Calculated properties

According to HSEsol, K2O2 [Cmce] has an a of 6.623 Å, a cell parameter along the b axis of 6.883 Å and a unit cell dimension c of 6.395 Å. Experiment gives it a = 6.736, b = 7.001, c = 6.479 Å (diffraction, on the paper's own axes).
According to optB86b-vdW, alpha-MnAs [P63/mmc, hexagonal] has a total magnetic moment per atom of 1.36 μB/atom. As measured, it has a saturation moment per atom of 1.7 μB (NiAs type).